DFT results

With GGA-PBEsol, we obtain for tetragonal BeCd₃Te₄ in I-42m, No. 121 a volume of 30.7 Å3/atom.

With GGA-PBEsol, we obtain for rhombohedral CdZn₄S₂Te₃ in R3m, No. 160 (-1.6% equibiaxial strain in (10-10)) a volume of 25.0 Å3/atom.

Calculations on alpha-V2O5 in Pmmn (-1.5% biaxial strain in the (100) plane) with r²SCAN yield a volume of 12.5 Å3/atom. Measurements on unstrained V2O5 (Pmmn) find a volume of 12.91 Å³/atom (diffraction).

With r²SCAN+rVV10, we obtain for monoclinic In₂GaSe₃ in C2/m, No. 12 a volume of 27.7 Å3/atom.